Computed values

* L12 Rh3Ta: LAK volume 15.1 Å³ per atom [experimental value: volume = 14.38 Å³/atom (diffraction)]
* YSc3AlN5 [Cm]: DFT-PBEsol volume 11.3 Å³ per atom
* PtCoO2 [R-3m]: PET-MAD-S 1.6 (machine-learned potential) volume 10.2 Å³ per atom
* Zn7MgS6Se2 [P3m1, #156], biaxially strained by +3% in the (0001) plane: PET-OMat-S (machine-learned potential) volume 22.3 Å³ per atom